Simulation summary

Crystal	Space group	Case	Method	Remark	Result	measured
RaPo	#225	-	TASK	-	electron band mass 0.39 mₑ	-
TiSnTaS6	#8	atomically thin sheet, 1-layer	HSE06+D3(BJ)	doubtful: it includes the strain energy of another functional's geometry	enthalpy of formation -0.97 eV/atom	-
Sc2IrCo	Fm-3m	(110) surface, 4.4 Å film	HISS	-	magnetic moment per atom 0.47 μB/atom	-
cubic inverse perovskite Ca3GeO	-	-	MS2	-	cell volume per atom 21.0 Å³/atom	volume = 21.14 Å³/atom (diffraction)